Simulation summary

DFT-PBE predicts that Ga substituting for Al in B2 NiAl (Pm-3m) (1 in 16) has a cell length a of 2.894 Å, a mean dopant–neighbour distance over the 8 closest atoms of 2.513 Å and a volumetric strain based on volume per atom of 0.139 %.
rVV10 predicts that a substitutional Bi impurity at the W site (Bi_W) in trigonal NbWSe3Te (#156) (1/4 substitution) has a cell length a of 3.605 Å, a c-axis length of 13.19 Å, a mean dopant–neighbour distance over the 6 closest atoms of 2.847 Å and a volumetric strain based on volume per atom of 5.721 %.
PBE+D3(BJ) gives trigonal PtS2 (#164) a cell length a of 3.584 Å, a c-axis length of 4.644 Å, a volumetric mass density of 8.333 g/cm³, an average nearest-neighbour interatomic distance of 2.396 Å and a mean interlayer d-spacing of 4.644 Å. When PtS2 (P-3m1) is measured, a = 3.543, c = 5.039 Å (diffraction) and the density is 7.85 g/cm³ (300 K).
DFT (LDA) gives hexagonal MoSn2 (#180) a cell length a of 5.142 Å, a c-axis length of 7.353 Å, a volumetric mass density of 9.864 g/cm³, an average nearest-neighbour interatomic distance of 2.859 Å and a minimum interatomic distance of 2.859 Å.